Simulation summary

compound, symmetry, case, method, remark, net magnetic moment μ [Bohr magnetons per atom], measured
hcp Co, -, -, GGA-PBEsol, -, 1.57, saturation moment per atom = 1.716 μB (extrapolated to 0 K)
Bi₂MnTe₄, -, "two-dimensional structure, +0.8% in-plane biaxial strain", PBE+U, -, 0.71, -
hexagonal CoMnGe, "P6₃/mmc, #194", -, GGA-PBE, -, 1.03, saturation moment per atom = 0.92 μB (Ni2In type)
Mn3AlC, Pm-3m, -2.4% uniaxial strain along [110], rSCAN, -, 1.34, unstrained Mn3AlC (Pm-3m): saturation moment per atom = 0.756 μB
Ti3Mn3InSb, Amm2, +2.4% biaxial strain in the (001) plane, GGA-PBEsol, doubtful, 0.59, -
Zn₃AuMn₄, "P4/mmm, #123", -, LDA (VWN), -, 1.67, -
CrMn2Te3, C2/m, -, HSE, -, 0.17, -
Fe2Co3Au3, P-4m2, on the lattice of Fe2Co3Cu3, RPBE, -, 1.26, -
pyrophanite (MnTiO3), R-3, -, SCAN, -, 0.00, -
CuNa₄O₃, "Cc, #9", -, GGA-PBEsol, -, 0.12, -
cubic TiEuO₃, -, -, GGA-PBEsol, -, 1.37, "TiEuO3 (I4/mcm): saturation moment per atom = 1.386 μB (powder, in a saturating field, 1.3 K, saturation magnetisation above 1.4 T)"
Mn₂PCl, "Cm, #8", under biaxial strain of +2.4% in the (001) plane, GGA-PBE, -, 0.00, -
FeKTe₂, "C2/c, #15", -, HSE, -, 0.00, -
VScAs₂, "R3̄m, #166", under biaxial strain of +1.6% in the (0001) plane, revPBE, -, 0.44, -
VPtS4, P2/m, -, DFT-LDA, -, 0.18, -
α-FeF₃, -, "+3% equibiaxial strain in (0001), other strain components zero", HSE03, -, 0.00, -
VWO₄, "Cmmm, #65", -, AM05, -, 0.34, -
CuNi₂Co, "P2/m, #10", "-3.6% equibiaxial strain in (010), other strain components zero", GGA-PBEsol, -, 0.67, -
Cr₄ZrHfN₆, "P3m1, #156", -, rSCAN, -, 0.85, -
AgFeSiO4, Pnma, -, PBE+U, -, 0.00, -
GaNi₂Y₆, "Immm, #71", -, GGA-PBE, -, 0.00, -
MnFeNi2P2, Pmn21, -2% uniaxial strain along [100], GGA-PBE, -, 0.54, -
IrCo₃, "P4/mmm, #123", -, vdW-DF-cx, -, 1.01, -
CrCuO₂, "C2/m, #12", -, mBJ, -, 0.00, -
MnFe5Se6, P-3m1, +2.4% biaxial strain in the (0001) plane, GGA-PBE, -, 0.55, -
Mn₂SrBaO₆, "Fm3̄m, #225", -, r²SCAN, not the ground state, 0.62, -
Ni₃PdFe₂Mn₂, "P4mm, #99", +1.5% uniaxial deformation along [001], GGA-PBEsol, -, 1.83, -
monoclinic Cr3Se4, C2/m, +2% uniaxial strain along [010], GGA-PBE, -, 1.43, -
ScBiFe2O6, R3, spins ferromagnetic, GGA-PBEsol, -, 0.60, -
Co₂RhIr, "Cm, #8", -1% uniaxial deformation along [010], optB86b-vdW, -, 0.52, -
spinel Co₃O₄, -, -, GGA-PBEsol, -, 0.00, -
MoV₂P₁₂, "C2/c, #15", -, GGA-PBE, -, 0.00, -